| Formula | Space group | Functional | Net magnetic moment [μB/atom] | measured |
|---|---|---|---|---|
| Fe2Pd3 | Cmcm | r2SCAN meta-GGA | 1.51 | - |
| hexagonal ZrZn2 | P63/mmc | r2SCAN meta-GGA | 0.38 | ZrZn2 (Fd-3m): saturation moment per atom = 0.05667 μB (quoted from earlier work) |
| tetragonal CsAu3In4 | P4/mmm | r2SCAN meta-GGA | 0.00 | - |
| orthorhombic Li3Ti4O8 | Pmm2 | r2SCAN meta-GGA | 0.01 | - |